{"compound": "tetragonal As4Hg2PbSi", "space_group": "I-42m, tetragonal", "method": "PET-OMat-S (machine-learned potential)", "elastic constant C44 [GPa]": 29.84, "Poisson's ratio (Hill average)": 0.331, "longitudinal speed of sound in a polycrystal [km/s]": 3.317, "transverse speed of sound in a polycrystal [km/s]": 1.668, "elastic Debye temperature [K]": 183.0}
{"compound": "tetragonal LiPt2Ta", "space_group": "P4/mmm, tetragonal", "method": "MACE-MPA-0 (machine-learned potential)", "elastic constant C44 [GPa]": 78.31, "Poisson's ratio (Hill average)": 0.280, "longitudinal speed of sound in a polycrystal [km/s]": 3.584, "transverse speed of sound in a polycrystal [km/s]": 1.982, "elastic Debye temperature [K]": 266.4}
{"compound": "trigonal CdHgO6Zn4", "space_group": "P3m1, trigonal", "method": "GGA-PBEsol", "elastic constant C44 [GPa]": 13.05, "Poisson's ratio (Hill average)": 0.412, "longitudinal speed of sound in a polycrystal [km/s]": 4.672, "transverse speed of sound in a polycrystal [km/s]": 1.811, "elastic Debye temperature [K]": 257.8}
{"compound": "Zr2CoAs2", "space_group": "P63/mmc", "method": "SevenNet-l3i5 (machine-learned potential)", "elastic constant C44 [GPa]": 72.05, "Poisson's ratio (Hill average)": 0.343, "longitudinal speed of sound in a polycrystal [km/s]": 5.517, "transverse speed of sound in a polycrystal [km/s]": 2.699, "elastic Debye temperature [K]": 346.4}
{"compound": "Mg4PdCu2", "space_group": "R-3m", "method": "MACE-MPA-0 (machine-learned potential)", "elastic constant C44 [GPa]": 28.29, "Poisson's ratio (Hill average)": 0.282, "longitudinal speed of sound in a polycrystal [km/s]": 4.527, "transverse speed of sound in a polycrystal [km/s]": 2.494, "elastic Debye temperature [K]": 317.5}
{"compound": "trigonal O6PPdSr", "space_group": "P312, trigonal", "method": "r²SCAN", "elastic constant C44 [GPa]": 46.02, "Poisson's ratio (Hill average)": 0.303, "longitudinal speed of sound in a polycrystal [km/s]": 6.431, "transverse speed of sound in a polycrystal [km/s]": 3.417, "elastic Debye temperature [K]": 490.8}
{"compound": "tetragonal SiTiV", "space_group": "P4/nmm, tetragonal", "system": "on the lattice of HfVSi", "method": "SevenNet-0 (machine-learned potential)", "elastic constant C44 [GPa]": 52.80, "Poisson's ratio (Hill average)": 0.371}
{"compound": "Al6BSb7", "space_group": "R3m", "method": "PET-OMat-S (machine-learned potential)", "elastic constant C44 [GPa]": 25.99, "Poisson's ratio (Hill average)": 0.266, "Vickers hardness (empirical estimate) [GPa]": 4.338, "longitudinal speed of sound in a polycrystal [km/s]": 4.604, "transverse speed of sound in a polycrystal [km/s]": 2.599, "elastic Debye temperature [K]": 281.5}
{"compound": "tetragonal CoIr4Zn", "space_group": "P4/mmm, tetragonal", "method": "PET-OMat-S (machine-learned potential)", "elastic constant C44 [GPa]": 108.9, "Poisson's ratio (Hill average)": 0.278, "longitudinal speed of sound in a polycrystal [km/s]": 4.795, "transverse speed of sound in a polycrystal [km/s]": 2.658, "elastic Debye temperature [K]": 366.6}
{"compound": "tetragonal AlCrLa2O6", "space_group": "P4/mmm, tetragonal", "method": "CHGNet 0.3.0 (machine-learned potential)", "remark": "not the ground state", "elastic constant C44 [GPa]": 84.24, "Poisson's ratio (Hill average)": 0.294, "longitudinal speed of sound in a polycrystal [km/s]": 6.575, "transverse speed of sound in a polycrystal [km/s]": 3.552, "elastic Debye temperature [K]": 521.5}
{"compound": "hexagonal PtSe2Zr6", "space_group": "P-62m, hexagonal", "method": "SevenNet-l3i5 (machine-learned potential)", "elastic constant C44 [GPa]": 52.63, "Poisson's ratio (Hill average)": 0.359, "longitudinal speed of sound in a polycrystal [km/s]": 4.591, "transverse speed of sound in a polycrystal [km/s]": 2.150, "elastic Debye temperature [K]": 263.9}
{"compound": "tetragonal FeMg5Ni2O8", "space_group": "P4/mmm, tetragonal", "method": "MACE-MPA-0 (machine-learned potential)", "remark": "not the ground state", "elastic constant C44 [GPa]": 97.09, "Poisson's ratio (Hill average)": 0.245, "longitudinal speed of sound in a polycrystal [km/s]": 7.461, "transverse speed of sound in a polycrystal [km/s]": 4.336, "elastic Debye temperature [K]": 668.5}
{"compound": "cubic Sc3Sn", "space_group": "Pm-3m, cubic", "method": "r²SCAN", "elastic constant C44 [GPa]": 41.16, "Poisson's ratio (Hill average)": 0.309, "longitudinal speed of sound in a polycrystal [km/s]": 4.831, "transverse speed of sound in a polycrystal [km/s]": 2.542, "elastic Debye temperature [K]": 297.6}
{"compound": "rhombohedral AgAl4CoRh2", "space_group": "R-3m, rhombohedral", "method": "MACE-MPA-0 (machine-learned potential)", "elastic constant C44 [GPa]": 55.45, "Poisson's ratio (Hill average)": 0.335, "longitudinal speed of sound in a polycrystal [km/s]": 5.782, "transverse speed of sound in a polycrystal [km/s]": 2.880, "elastic Debye temperature [K]": 401.8}
{"compound": "rhombohedral Ga2In2N5Sc", "space_group": "R3m, rhombohedral", "method": "PET-OMat-S (machine-learned potential)", "elastic constant C44 [GPa]": 47.02, "Poisson's ratio (Hill average)": 0.304, "longitudinal speed of sound in a polycrystal [km/s]": 6.153, "transverse speed of sound in a polycrystal [km/s]": 3.266, "elastic Debye temperature [K]": 450.0}
{"compound": "cubic AuCuY2", "space_group": "Fm-3m, cubic", "method": "GGA-PBEsol", "elastic constant C44 [GPa]": 39.00, "Poisson's ratio (Hill average)": 0.322, "longitudinal speed of sound in a polycrystal [km/s]": 3.999, "transverse speed of sound in a polycrystal [km/s]": 2.050, "elastic Debye temperature [K]": 246.5}
{"compound": "Pt2Cu3Ag2", "space_group": "R3m", "method": "PET-OMAD-S (machine-learned potential)", "elastic constant C44 [GPa]": 43.10, "Poisson's ratio (Hill average)": 0.345, "longitudinal speed of sound in a polycrystal [km/s]": 4.264, "transverse speed of sound in a polycrystal [km/s]": 2.076, "elastic Debye temperature [K]": 288.0}
{"compound": "hexagonal In3Nd3Pt2", "space_group": "P-62m, hexagonal", "method": "SevenNet-0 (machine-learned potential)", "elastic constant C44 [GPa]": 21.32, "Poisson's ratio (Hill average)": 0.384, "longitudinal speed of sound in a polycrystal [km/s]": 3.143, "transverse speed of sound in a polycrystal [km/s]": 1.365, "elastic Debye temperature [K]": 156.0}
{"compound": "tetragonal CsLaO6Pb2", "space_group": "P4/mmm, tetragonal", "method": "SevenNet-0 (machine-learned potential)", "elastic constant C44 [GPa]": 45.08, "Poisson's ratio (Hill average)": 0.276, "longitudinal speed of sound in a polycrystal [km/s]": 4.694, "transverse speed of sound in a polycrystal [km/s]": 2.610, "elastic Debye temperature [K]": 342.4}
{"compound": "La2Co2Ga", "space_group": "R-3m", "method": "MACE-MPA-0 (machine-learned potential)", "elastic constant C44 [GPa]": 15.41, "Poisson's ratio (Hill average)": 0.314, "longitudinal speed of sound in a polycrystal [km/s]": 3.638, "transverse speed of sound in a polycrystal [km/s]": 1.894, "elastic Debye temperature [K]": 218.1}
{"compound": "tetragonal FePd3", "space_group": "I4/mmm, tetragonal", "method": "EAM (force field)", "elastic constant C44 [GPa]": 83.84, "Poisson's ratio (Hill average)": 0.371, "longitudinal speed of sound in a polycrystal [km/s]": 4.954, "transverse speed of sound in a polycrystal [km/s]": 2.242, "elastic Debye temperature [K]": 312.2}
{"compound": "tetragonal AlMn2Zn", "space_group": "P4/mmm, tetragonal", "method": "HSE", "remark": "doubtful", "elastic constant C44 [GPa]": 72.26, "Poisson's ratio (Hill average)": 0.229, "longitudinal speed of sound in a polycrystal [km/s]": 5.326, "transverse speed of sound in a polycrystal [km/s]": 3.159, "elastic Debye temperature [K]": 417.4}
{"compound": "tetragonal AlCuTe8V4", "space_group": "P-42m, tetragonal", "method": "PET-OMat-S (machine-learned potential)", "elastic constant C44 [GPa]": 6.83, "Poisson's ratio (Hill average)": 0.372, "longitudinal speed of sound in a polycrystal [km/s]": 2.479, "transverse speed of sound in a polycrystal [km/s]": 1.119, "elastic Debye temperature [K]": 119.4}
{"compound": "trigonal Hg3S4Se2Zn3", "space_group": "P3m1, trigonal", "method": "Stillinger-Weber (force field)", "elastic constant C44 [GPa]": 24.60, "Poisson's ratio (Hill average)": 0.339, "longitudinal speed of sound in a polycrystal [km/s]": 4.150, "transverse speed of sound in a polycrystal [km/s]": 2.050, "elastic Debye temperature [K]": 239.8}
{"compound": "tetragonal Ge3MoZr4", "space_group": "I4/mcm, tetragonal", "method": "PET-MAD-S 1.6 (machine-learned potential)", "elastic constant C44 [GPa]": 38.92, "Poisson's ratio (Hill average)": 0.289, "longitudinal speed of sound in a polycrystal [km/s]": 5.236, "transverse speed of sound in a polycrystal [km/s]": 2.852, "elastic Debye temperature [K]": 358.4}
{"compound": "rhombohedral C4Hf5N", "space_group": "R-3m, rhombohedral", "method": "PET-OMat-S (machine-learned potential)", "elastic constant C44 [GPa]": 181.2, "Poisson's ratio (Hill average)": 0.203, "longitudinal speed of sound in a polycrystal [km/s]": 6.069, "transverse speed of sound in a polycrystal [km/s]": 3.705, "elastic Debye temperature [K]": 526.6}
{"compound": "WCo4Al", "space_group": "F-43m", "method": "GGA-PBEsol", "elastic constant C44 [GPa]": 126.9, "Poisson's ratio (Hill average)": 0.313, "longitudinal speed of sound in a polycrystal [km/s]": 6.127, "transverse speed of sound in a polycrystal [km/s]": 3.194, "elastic Debye temperature [K]": 471.8}
{"compound": "Cd4SnSe2Te3", "space_group": "R-3m", "method": "PET-OMat-S (machine-learned potential)", "elastic constant C44 [GPa]": 22.57, "Poisson's ratio (Hill average)": 0.309, "longitudinal speed of sound in a polycrystal [km/s]": 3.313, "transverse speed of sound in a polycrystal [km/s]": 1.742, "elastic Debye temperature [K]": 191.9}
{"compound": "tetragonal Ba2GeO6Pb", "space_group": "P4/mmm, tetragonal", "method": "SevenNet-l3i5 (machine-learned potential)", "elastic constant C44 [GPa]": 70.73, "Poisson's ratio (Hill average)": 0.225, "longitudinal speed of sound in a polycrystal [km/s]": 5.303, "transverse speed of sound in a polycrystal [km/s]": 3.158, "elastic Debye temperature [K]": 425.2}
{"compound": "tetragonal Cu2Nb5", "space_group": "I4/mmm, tetragonal", "method": "MACE-MPA-0 (machine-learned potential)", "elastic constant C44 [GPa]": 30.15, "Poisson's ratio (Hill average)": 0.384, "longitudinal speed of sound in a polycrystal [km/s]": 5.231, "transverse speed of sound in a polycrystal [km/s]": 2.270, "elastic Debye temperature [K]": 299.1}
{"compound": "tetragonal MoPtTi2", "space_group": "P4/mmm, tetragonal", "method": "MACE-MPA-0 (machine-learned potential)", "elastic constant C44 [GPa]": 54.24, "Poisson's ratio (Hill average)": 0.333, "longitudinal speed of sound in a polycrystal [km/s]": 5.095, "transverse speed of sound in a polycrystal [km/s]": 2.548, "elastic Debye temperature [K]": 339.4}
{"compound": "wurtzite mercury telluride", "method": "Stillinger-Weber (force field)", "elastic constant C44 [GPa]": 13.02, "Poisson's ratio (Hill average)": 0.347, "longitudinal speed of sound in a polycrystal [km/s]": 2.759, "transverse speed of sound in a polycrystal [km/s]": 1.336, "elastic Debye temperature [K]": 138.4, "measured": "HgTe (F-43m): Poisson's ratio 0.344 (isotropic average of measured elastic constants), longitudinal speed of sound 2.76 km/s (298 K), Debye temperature 141 K (from elastic constants, from ultrasonic elastic constants)"}